Simulation summary

| crystal | space group | system | method | mean atomic volume [A^3/atom] | experiment |
|---|---|---|---|---|---|
| La3CuSnSe7 | P63 | - | PET-OMat-S (machine-learned potential) | 26.8 | - |
| W2MoSe3STe2 | P1, #1 | Cm order with 42% unlike pairs | HSE06+D3 | 21.3 | - |
| CdGaBiSe | R3m, #160 | - | vdW-DF2 | 34.7 | - |
| double perovskite Sr2CoNbO6 | Fm-3m, #225 | - | HSE06 hybrid DFT | 11.6 | - |
| MoZrNbN2 | R3m, #160 | - | PET-OMat-S (machine-learned potential) | 12.8 | - |
| AgCu | P4/mmm, #123 | -2.25% uniaxial strain along [110] | EAM (force field) | 14.6 | - |
| GeP4S7 | P-3m1, #164 | - | r2SCAN+rVV10 | 18.2 | - |
| NbMnNiAl | F-43m, #216 | - | MACE-MPA-0 (machine-learned potential) | 13.5 | - |
| ScGeSbSe4 | R3m, #160 | - | rev-vdW-DF2 | 24.9 | - |
| corundum-type In2S3 | - | +0.75% uniaxial strain along [0001] | PET-OMat-S (machine-learned potential) | 23.0 | unstrained In2S3 (R-3c): volume = 21.83 Å³/atom (diffraction) |
| Pb3Mg3S2Se4 | P-3m1, #164 | - | SevenNet-l3i5 (machine-learned potential) | 24.4 | - |
| RuAg4Cu5 | P3m1, #156 | - | PET-OMat-S (machine-learned potential) | 14.5 | - |